vacancy-ordered double perovskite cesium hexachlorotitanate; HSE06; calculated smallest direct gap: 3.645 eV
TiSnPtSe₆ (Cm), nanosheet, 3 layers; LDA; calculated smallest direct gap: 0.459 eV
GeSiO₄ (Cmmm), (010) surface plane, 15.3 Å film; PBE0@PBE; calculated smallest direct gap: 4.987 eV
barium hydride (BaH₂) (Pnma); HSE06@PBE; calculated smallest direct gap: 4.423 eV
wurtzite aluminum nitride (P6₃mc), (11-20) surface plane, 9.4 Å film; HSE06@PBE; calculated smallest direct gap: 4.225 eV; vs lab value: bulk AlN (P63mc): band gap = 6.28 eV
WSSe (P-3m1); r²SCAN; calculated smallest direct gap: 1.839 eV; vs lab value: WSSe (alloy, P63/mmc): optical gap = 1.77 eV (1 layer, micro-photoluminescence peak)
LaSH (P4/nmm), (100) surface plane, 16.3 Å film; HSE06@PBE; calculated smallest direct gap: 1.423 eV
KInS₂ (R-3m), (11-20) surface plane, 5.9 Å film; PBE0@PBE; calculated smallest direct gap: 3.460 eV
PbHgTe2 (R3m); r2SCAN+D3(BJ); calculated smallest direct gap: 0.903 eV
Ga₂TeSe (P-3m1); PBE+D3(BJ); calculated smallest direct gap: 0.388 eV; vs lab value: GaTe0.5Se0.5 (alloy, monoclinic, C2/m): band gap = 1.8 eV (nanostructure, photoluminescence)
TaVO₅ (P2₁/m); r²SCAN; calculated smallest direct gap: 2.019 eV
rutile HfO2 (P42/mnm), (100) surface, 12.0 Å film; PBEsol; calculated smallest direct gap: 4.138 eV; vs lab value: bulk HfO2 (phase not stated): smallest direct gap = 5.9 eV